{"formula": "orthorhombic intermetallic Ca6IrAg5", "sg": "Cmmm", "xc": "DFT (r2SCAN)", "unscreened Drude plasma energy [eV]": 4.95, "minimum unscreened ħω_p over polarizations [eV]": 4.83, "first (lowest) plasmon energy [eV]": 10.53, "localized surface plasmon resonance quality factor −ε1/ε2 at 633 nm": 0.82, "solar absorptance at zero transmittance [%]": 32, "luminous transmittance of a 10 nm thick film [%]": 44}
{"formula": "monoclinic Sr2CdO2Br2", "sg": "C2/m", "xc": "DFT (r2SCAN)", "zz component of the Sr electric-field-gradient tensor in its principal axis system [×10²¹ V/m²]": 7.82, "ηQ(Sr)": 0.68, "magnitude of the Sr quadrupole coupling constant [MHz]": 57.7, "frequency of the uppermost Sr NQR line [MHz]": 9.24, "zz component of the Cd electric-field-gradient tensor in its principal axis system [×10²¹ V/m²]": -34.7, "ηQ(Cd)": 0.09}
{"formula": "orthorhombic Pt6Zn5Ge (platinum zinc germanide)", "sg": "Immm", "xc": "DFT (r2SCAN)", "width of the hyperbolic frequency range [eV]": 0.00, "mean ε2 over 800–2500 nm (interband only, no Drude term)": 23}
{"formula": "hexagonal Cs3K3Te2Se4", "sg": "P-62m", "xc": "r²SCAN+rVV10", "atomic volume [Å3/atom]": 41.8}
{"formula": "tetragonal Mg2RhIr5B2 (magnesium rhodium iridium boride)", "sg": "P4/mbm", "xc": "DFT (r2SCAN)", "Rh 4d orbital occupancy per atom": 8.1, "centre of gravity of the occupied Rh 4d states with respect to the Fermi energy [eV]": -3.17, "Ir 5d orbital occupancy per atom": 8.0, "centre of gravity of the occupied Ir 5d states with respect to the Fermi energy [eV]": -3.42, "B 2p orbital occupancy per atom": 2.6, "centre of gravity of the occupied B 2p states with respect to the Fermi energy [eV]": -5.55}
{"formula": "double perovskite Cs2NaHoCl6", "xc": "r²SCAN+rVV10", "second-order elastic constant C11 [GPa]": 51.7, "second-order elastic constant C12 [GPa]": 11.6, "second-order elastic constant C44 [GPa]": 11.7}
{"formula": "monoclinic K2NdSmS4 (potassium neodymium samarium sulfide)", "sg": "P2/m", "xc": "r²SCAN+rVV10", "atomic volume [Å3/atom]": 27.0}
{"formula": "monoclinic (I2)(AsF6)", "sg": "C2/m", "xc": "r²SCAN+rVV10", "average QTAIM atomic volume of As [Å³]": 5.0, "average QTAIM atomic volume of I [Å³]": 36.0, "average QTAIM atomic volume of F [Å³]": 15.3}
{"formula": "Sc6C2Se3S", "sg": "C2/m", "xc": "DFT (r2SCAN)", "atomic volume [Å3/atom]": 17.2}
{"formula": "monoclinic intermetallic Ca8In2Sn", "sg": "C2/m", "xc": "DFT (r2SCAN)", "magnetization M [μB per atom]": 0.13}
{"formula": "defect stannite CdIn2Te4", "xc": "hybrid DFT (HSE06)", "computed min. direct gap [eV]": 1.35, "computed energy gap including spin-orbit interaction [eV]": 1.06, "computed min. direct gap (incl. SOC) [eV]": 1.06, "experiment": "CdIn2Te4 (I-4): smallest direct gap = 1.25 eV (293 K, unpolarized, optical absorption), band gap = 1.26 eV"}
{"formula": "tetragonal Cs2(UO2)2(SeO4)3", "sg": "P-421m", "xc": "DFT (r2SCAN)", "electron density-of-states effective mass [m0]": 28, "Nc at 300 K [per cm³]": 3.8e+21, "energy separation between the two lowest conduction bands [eV]": 0.00, "mh [m0]": 32, "valence band DOS mass [m0]": 18, "Nv at 300 K [per cm³]": 2e+21}
{"formula": "trigonal intermetallic Nb3V8Au", "sg": "P3m1", "xc": "DFT (r2SCAN)", "magnetization M [μB per atom]": 0.08}
{"formula": "tetragonal Y2Rh5As2 (yttrium rhodium arsenide)", "sg": "P4/mmm", "xc": "DFT (r2SCAN)", "second-order elastic constant C11 [GPa]": 237, "second-order elastic constant C12 [GPa]": 82.8, "second-order elastic constant C13 [GPa]": 120, "second-order elastic constant C33 [GPa]": 222, "second-order elastic constant C44 [GPa]": 71.3, "second-order elastic constant C66 [GPa]": 66.4}
{"formula": "orthorhombic Cu2FeSiS4", "sg": "Pmn21", "xc": "DFT (r2SCAN)", "average QTAIM atomic volume of Cu [Å³]": 13.5, "average QTAIM atomic volume of Fe [Å³]": 13.1, "average QTAIM atomic volume of Si [Å³]": 6.1, "average QTAIM atomic volume of S [Å³]": 24.2}
{"formula": "monoclinic C15H15NO", "sg": "P21", "xc": "r²SCAN+rVV10 shifted to the HSE06 gap", "direct-transition absorption onset at α = 1 × 10⁴ cm⁻¹ [eV]": 5.37, "computed absorption threshold measured from the band-gap energy [eV]": 0.10, "direct-transition absorption onset at α = 10 × 10⁴ cm⁻¹ [eV]": 5.39, "direct contribution to the absorption coefficient at 589 nm [per μm]": 0.00, "ideal solar cell efficiency for a 0.5 μm thick absorber with direct absorption only [%]": 0.0}